PBE run on wurtzite GaN finished: V/N = 11.8 Å³ per atom [experiment: volume = 11.52 Å³/atom (diffraction)]
GLLB-SC run on BiSeI (Pnma), (010) surface, 4.2 Å film finished: calculated energy gap = 3.82 eV [experiment: bulk BiSeI (SbSI type, Pnma): band gap = 1.32 eV]
PET-OMat-S+D3(BJ) (machine-learned potential) run on rhombohedral SbI3 (R-3), sheet, 1 layer finished: cleaving energy = 0.21 J m-2
PET-MAD-S 1.6 (machine-learned potential) run on γ-SnF2 finished: V/N = 18.0 Å³ per atom [experiment: SnF2 (P212121): volume = 18.11 Å³/atom (diffraction)]
PBEsol run on awaruite (Ni3Fe) finished: V/N = 10.6 Å³ per atom [experiment: volume = 11.14 Å³/atom (diffraction)]
r2SCAN+rVV10 run on CuBi (P6_3/mmc), neutral antisite Bi on the Cu sublattice (BiCu), 32-atom host supercell, Bi-rich regime finished: energy of formation = 1.80 eV
PBE+D3(BJ) run on TiS2 (P-3m1), two-dimensional structure, 1 layer thick finished: cleaving energy = 0.53 J m-2
HSE06 run on Zn4HgCd3Se8 (R3m) finished: calculated energy gap = 1.32 eV